Q: What does DFT (LDA) give for ZrSeTe (space group P3m1)?
A: The V/N is 25.6 Å³/atom.

Q: What does DFT (LDA) give for rock-salt TiN (space group Fm-3m)?
A: The V/N is 9.1 Å³/atom.
Measurements on TiN (Fm-3m) find a volume of 9.49 Å³/atom (diffraction).

Q: What does DFT (PBE) give for low quartz (SiO2) (-2.4% (0001) biaxial strain)?
A: The V/N is 12.9 Å³/atom.
In the lab, unstrained SiO2 (P3221) shows a volume of 12.58 Å³/atom (298 K, diffraction).

Task: estimate the DFT (LDA) result for CsCl-type RhZr.
Answer: V/N 16.9 Å³/atom
Experimentally, it has a volume of 17.24 Å³/atom (diffraction).

Q: What does optB88-vdW+U give for Ni3O4 (space group Fd-3m)?
A: The V/N is 9.0 Å³/atom.

Q: What does DFT (PBE) give for AgAuCd2 (space group Fm-3m)?
A: The V/N is 19.4 Å³/atom.
In experiments on AgAuCd2 (Fm-3m), the volume is 18.35 Å³/atom (diffraction).

Q: What does rev-vdW-DF2 give for SnCaO3 (space group R-3) (uniaxial strain ε = -0.5% along [0001])?
A: The V/N is 13.7 Å³/atom.
Experimentally, unstrained SnCaO3 (R-3) has a volume of 13.29 Å³/atom (diffraction).

Task: estimate the DFT (PBEsol) result for NiPdFeMn (space group P4mm).
Answer: V/N 12.5 Å³/atom